DFT results

Calculations on NbAu8 (space group I4/mmm) with PET-OMAD-S (machine-learned potential) yield a VRH shear modulus G of 22.91 GPa, an E_Hill of 65.70 GPa, an elastic stiffness c11 of 187.4 GPa, an elastic stiffness c12 of 148.6 GPa, an elastic stiffness c13 of 159.9 GPa and an elastic stiffness c33 of 180.7 GPa.

With SevenNet-0 (machine-learned potential), we obtain for a (101)-oriented surface of AgCu5Zn4 (space group P4/mmm) (d_slab = 5.7 Å) a surface energy of 1.3 J/m^2.

Calculations on a Pb dopant on a Sn site in La5Ir2Sn (space group Fmmm) (sublattice concentration 1/4) with DFT-PBEsol yield a substitution energy E_sub of 0.4 eV.

Calculations on a (010)-oriented surface of ordered Cd0.8Zn0.2S0.8Se0.2 (space group Imm2) (d_slab = 8.1 Å) with HISS+SOC yield a theoretical lowest direct bandgap of 2.861 eV.

Calculations on TiSi2C3 (space group P3m1) with DFT (r2SCAN) yield a V/N of 11 A^3/atom.

With DFT-PBEsol, we obtain for a (010)-oriented surface of CuNi3Sn2Sb (space group Cm) (d_slab = 8.0 Å) an E_vac − E_F of 4.6 eV.

With DFT-PBEsol, we obtain for a neutral Al vacancy in Ga2AlN2P (space group P63mc) (36-atom cell) a density of states within about 0.4 eV of the Fermi energy of 0.195 states/eV per atom.

With DFT-PBEsol, we obtain for Ag10CuAu3 (space group Pm) a calculated density of 12.57 g/cm^3, a mean NN distance of 2.811 Å, a cell parameter along the c axis of 16.39 Å, a β (conventional cell) of 95.84 °, an average distance between Cu and its 12 nearest neighbours of 2.813 Å and an average distance between Au and its 12 nearest neighbours of 2.842 Å.

With MS-PBEl, we obtain for FeNi2 (space group P-62m) a net magnetization of 1.3 μ_B/atom. Experiment gives FeNi2 (alloy, Fm-3m) a saturation moment per atom of 1.444 μB (2 K, SQUID).

With DFT (r2SCAN), we obtain for a (100)-oriented surface of BeZnS2 (space group Pna2_1) (d_slab = 12.4 Å) a surface energy of 0.5 J/m^2.

Calculations on a (100) film of Rh4Ni5 (about 8 Å thick ({110} on the underlying cubic axes), with Fe for the outermost Ni) with DFT-PBEsol yield a net magnetization of 0.8 μ_B/atom.

Calculations on a (101)-oriented surface of Fe8Si (space group I4/mmm) (d_slab = 6.2 Å) with HISS yield an E_vac − E_F of 3.9 eV.

Calculations on a 2D form of USb2O6 (space group C2/m) (N = 2 layers) with rVV10 (remark: doubtful) yield a m_e* of 5.15 mₑ.

With HSE06+D3(BJ), we obtain for CaSb2F12 (space group C2) a theoretical largest E_g near the Fermi energy of 6.615 eV and a theoretical E_LUMO − E_HOMO of 6.615 eV.

With DFT (r2SCAN), we obtain for Cs2IBr3F2 (space group I4mm) a formation energy referenced to the P4/mmm phases of CsI2F and CsBr2F of -25.44 meV atom⁻¹.

With DFT (LDA), we obtain for a neutral Si-on-Fe antisite in CaFe2SiP (space group I4mm) (25-atom host supercell) a density of states within about 0.4 eV of the Fermi energy of 0.733 states/eV per atom.

Calculations on a Sr dopant on a La site in LaYIn6 (space group P4/mmm) (sublattice concentration 1/4) with DFT (LDA) (remark: doubtful: it includes the strain energy of another functional's geometry) yield a substitution energy E_sub of 0.7 eV.

With DFT (r2SCAN), we obtain for the (100) surface of Pt5Zn2Al (space group Pbam) (13.5 Å film) a surface energy of 1.9 J/m^2.

Calculations on a neutral Zr vacancy defect in Hf2ZrC3 (space group C2/m) (24-atom supercell, elemental reference states) with DFT-PBEsol yield an energy of formation of 9.7 eV.

With DFT-PBEsol, we obtain for a neutral Ta vacancy defect (8-fold site) in Ta3W2 (space group I4/mmm) (25-atom host supercell) a density of states within about 0.4 eV of the Fermi energy of 0.959 states/eV per atom.

Calculations on a Fe dopant on a Rh site (14-fold site) in Mg5Rh4Bi (space group P4/mmm) (sublattice concentration 1/16) with DFT (r2SCAN) yield a density of states within about 0.4 eV of the Fermi energy of 0.394 states/eV per atom, a spin polarization ratio near the Fermi energy of -8.02 %, a total spin moment m_s of the cell of 4.183 μ_B and a maximum site-projected spin moment of 3.317 μ_B.

With PET-OMAD-S (machine-learned potential), we obtain for a (001)-oriented surface of RuN2 (space group Pnnm) (d_slab = 6.7 Å) a surface energy of 1.8 J/m^2.

Calculations on a (001)-oriented surface of NiCu (space group C2/m) (d_slab = 4.2 Å) with vdW-DF-cx (remark: doubtful: it includes the strain energy of another functional's geometry) yield a surface energy of 2.6 J/m^2.

With WC, we obtain for a Sn dopant on a Si site (site 2 of 3) in ordered Ge0.4Si0.6 (space group I-4m2) (sublattice concentration 1/18) a theoretical largest E_g near the Fermi energy of 0.380 eV and a theoretical E_LUMO − E_HOMO of 0.380 eV.

Calculations on IrSbTe (space group P2_13) with MS2 (remark: doubtful: it includes the strain energy of another functional's geometry) yield a ΔE_f of -0.5 eV atom⁻¹.

With hybrid DFT (HSE06), we obtain for Ta2Ti3NbW8Cr2 (space group Pm) (remark: doubtful: it includes the strain energy of another functional's geometry) a formation energy referenced to the R-3m phases of TaNb2W4Cr and TaTi2W4Cr of -2.327 meV atom⁻¹.

Calculations on a (001)-oriented surface of PdHg (space group P2_13) (d_slab = 5.2 Å) with r²SCAN+D3(BJ)-ATM+SOC yield an E_vac − E_F of 4.5 eV.

Calculations on Ti6CrGa5 (space group Immm) with DFT-PBEsol yield a ΔE_f of -0.4 eV atom⁻¹.

With r²SCAN+D3(BJ)-ATM, we obtain for a (11-20)-oriented surface of Ca2LaBiO6 (space group R-3) (d_slab = 6.0 Å) an ionization potential of 5.8 eV.

With MS-B86bl, we obtain for a Si dopant on a P site in Li2SrAg2P2 (space group R-3m) (sublattice concentration 1/8) (remark: doubtful: it includes the strain energy of another functional's geometry) a substitution energy E_sub of 1.3 eV.

With hybrid DFT (HSE06), we obtain for a neutral Pd vacancy defect in Ti4Pd4Zn (space group I4/mmm) (27-atom supercell, elemental reference states) (remark: doubtful: it includes the strain energy of another functional's geometry) an energy of formation of 2.4 eV.

With HSE12s, we obtain for a neutral N vacancy defect in Ti3ZnN2 (space group P6_3/mmc) (48-atom host supercell) a density of states within about 0.4 eV of the Fermi energy of 0.418 states/eV per atom.